How well do first-principles methods describe YTe3 (Cmcm)?

Debye temperature: calculated: BEEF-vdW 149 K; r2SCANh 190 K; revTPSS 192 K; PBE+D3 206 K; HSEsol 206 K; LAK 149 K; r²SCAN 169 K; HSE06+D3 237 K; GGA-PBEsol 186 K; GGA-PBE 98.1 K; r2SCAN+D3 197 K; revPBE+D3 222 K; DFT-LDA 198 K; MS2 179 K | measured: 183.8 K (single crystal, calorimetric, relaxation calorimetry); 184 K (in the charge-density-wave state, from the low-temperature heat capacity, on a single crystal)